Calculated properties

CuRh (space group No. 187) by PBE+SOC => net magnetization 0.00 μ_B/atom
ZrSiC2 (space group No. 186), (0001)-plane biaxial strain: +1% by GW (G0W0 from PBEsol) => theoretical lowest direct bandgap 1.250 eV
Sn2CuAu (space group No. 187), (0001)-plane biaxial strain: +0.8% by PBE => a 4.344 Å, lattice parameter c 10.65 Å, density 9.499 g/cm3, average nearest-neighbour interatomic distance 2.688 Å, d_min(Cu–first shell) 2.468 Å, maximum distance from Cu to its first-shell neighbors 2.795 Å
BiSbTe3 (space group No. 160), (0001)-plane biaxial strain: -2.25% by vdW-DF-C09 => strain energy Es 7.039 meV atom⁻¹, mean biaxial stress (tension positive) -1.571 GPa
CuCeGeH (space group No. 164) by SevenNet-l3i5+D3(BJ) (machine-learned potential) => C44 47.00 GPa, polycrystalline Poisson's ratio ν (Hill average) 0.324, polycrystalline longitudinal elastic wave velocity vl 4.694 km/s, vt (polycrystal) 2.396 km/s, elastic-constant Debye temperature TD 321.4 K
Ga4In3P2As5 (space group No. 160) by r²SCAN => formation energy per atom -0.40 eV per atom
MgLiSn (space group F-43m), +3% uniaxial strain along [111] by PBEsol => near-Fermi-level density of states (DOS, window half-width ≈ 0.2 eV) 0.436 states/eV per atom, average band velocity magnitude at EF 8.174 10⁵ m/s, strain energy Es 2.229 meV atom⁻¹
WVO5 (space group No. 107), at 7.5 GPa by PBEsol => near-Fermi-level density of states (DOS, window half-width ≈ 0.2 eV) 0.289 states/eV per atom
hexagonal-diamond Ge (space group P63/mmc), +2.4% shear strain between [11-20] and [0001] by r²SCAN (remark: without LO-TO splitting) => top zone-centre optical mode 300 cm^-1; vs experimental value: unstrained Ge (4-layer polytype, P63/mmc): highest zone-centre phonon = 299 cm⁻¹ (powder, Raman)
Hf3ZrS7Se (space group Cm), +2.4% uniaxial strain along [010] by PBE => theoretical lowest direct bandgap 0.897 eV
TaZrHf2O8 (space group No. 38), uniaxial strain ε = -4.5% along [010] by PBE (remark: doubtful: the average over energy may be far from the value at the Fermi level itself, and can even change the other way) => near-Fermi-level density of states (DOS, window half-width ≈ 0.4 eV) 0.318 states/eV per atom
zinc-blende CdS (space group F-43m), -1.5% biaxial strain in the (111) plane by PBE (remark: without LO-TO splitting) => top zone-centre optical mode 224 cm^-1; vs experimental value: CdS (F-43m): highest zone-centre phonon = 246 cm⁻¹ (film, 4.1 nm, 100 K, in situ resonant Raman)